cubic perovskite SrSiO3: calculated and measured properties

### Bulk modulus
| source | value | notes |
|---|---|---|
| r²SCAN+rVV10 | 234 GPa | calculated |
| AFQMC on the volume (with the RPA's size correction) | 219.7 GPa | calculated |
| AFQMC | 226.4 GPa | calculated |
| r²SCAN | 229 GPa | calculated |
| measured | 211 GPa | diamond-anvil cell P-V data |